Computed values

With HSE12, we obtain for Li3LuAs2 [P-3m1, #164] a volume per atom of 16.8 Å³ per atom. Calculations on C20H10N2 [P-1, #2] with DFT-LDA yield a volume per atom of 9.1 Å³ per atom. Experimentally, C20H10N2 (P-1) has a volume of 10.24 Å³/atom (100 K, diffraction). With PET-MAD-S 1.6 (machine-learned potential), we obtain for ordered Mg0.25Cd0.75S0.75Se0.25 [Pmmm, #47] a volume per atom of 20.3 Å³ per atom. Calculations on SrTiIrAl [F-43m, #216] with PET-OMat-S (machine-learned potential) yield a volume per atom of 18.5 Å³ per atom. With r²SCAN, we obtain for BaSeBr [Immm] a volume per atom of 37.0 Å³ per atom. Calculations on LaScO3 [Imma, #74] with r2SCAN-L (remark: doubtful: the cell isn't fully relaxed) yield a volume per atom of 13.3 Å³ per atom. Experiment gives LaScO3 (Pnma) a volume of 13.31 Å³/atom (diffraction). Calculations on KCN5O2 [Cc, #9] (ε_biax = -1% in the (001) plane) with GGA-PBEsol yield a volume per atom of 13.9 Å³ per atom. With SOGGA, we obtain for Ca3Ni8Sn [R3m, #160] (P = 5 GPa) a volume per atom of 13.7 Å³ per atom. With r²SCAN, we obtain for Mg2SiTe4 [I-42m, #121] a volume per atom of 34.7 Å³ per atom. With PET-OMAD-S (machine-learned potential), we obtain for LaTaN2O [Fmmm, #69] a volume per atom of 13.0 Å³ per atom. With r²SCAN, we obtain for ordered Cd0.75Hg0.25S [R-3m, #166] a volume per atom of 20.6 Å³ per atom. With r²SCAN, we obtain for PdInSb4 [P4/mmm, #123] a volume per atom of 27.7 Å³ per atom. With DFT-LDA, we obtain for alpha-PbO [P4/nmm] (-2% uniaxial strain along [100]) a volume per atom of 19.0 Å³ per atom. Experiment gives unstrained PbO (P4/nmm) a volume of 19.68 Å³/atom (77 K, diffraction). Calculations on ordered Sn0.5Ge0.2Si0.3 [Imm2, #44] with GGA-PBEsol yield a volume per atom of 27.4 Å³ per atom. With DFT-LDA, we obtain for C5Cl2BrI2N [P21/c, #14] a volume per atom of 20.4 Å³ per atom. With r2SCAN+D3(BJ), we obtain for SnI3Br [Pmn21, #31] a volume per atom of 44.9 Å³ per atom.